{"formula": "SbNbS4", "sg": "P-6m2", "xc": "PBE+D3(BJ)", "DOS near EF (about ±0.2 eV) [states/eV per atom]": 0.639}
{"formula": "InS", "case": "sheet", "xc": "HSEsol", "electron affinity (EA) [eV]": 4.15}
{"formula": "In₂GaAlS₆", "sg": "R3", "case": "ordered R3 structure with 88% unlike-atom pairs", "xc": "PET-OMAD-S (machine-learned potential)", "elastic-constant Debye temperature TD [K]": 322.4}
{"formula": "SrCaAl₂O₆", "sg": "P4/mmm", "xc": "PBEsol", "remark": "doubtful: it includes the strain energy of another functional's geometry", "enthalpy of formation [eV per atom]": -2.71}
{"formula": "WSnS₄", "sg": "P6̄m2", "case": "+1.2% biaxial strain parallel to (0001)", "xc": "PBE+D3(BJ)", "ε⊥ (normal to the (0001) plane) [%]": -0.420}
{"formula": "rock-salt InN", "sg": "Fm-3m", "case": "on the lattice of ScN", "measured": "InN (F-43m): highest zone-centre phonon 457 cm⁻¹ (film, Raman scattering)", "xc": "PBE", "remark": "without LO-TO splitting", "highest optical phonon frequency at Γ [cm^-1]": 374}
{"formula": "AlB2-type niobium diboride", "case": "(0001) in-plane biaxial strain of +2.4%, no out-of-plane cell relaxation", "xc": "PET-OMAD-S (machine-learned potential)", "remark": "without LO-TO splitting", "highest optical phonon frequency at Γ [cm^-1]": 692}
{"formula": "ScGe₂SbTe₅", "sg": "P3m1", "case": "pressure: 0.5 GPa", "xc": "LDA", "calculated smallest valence-to-conduction band gap at the same k-point [eV]": 0.386}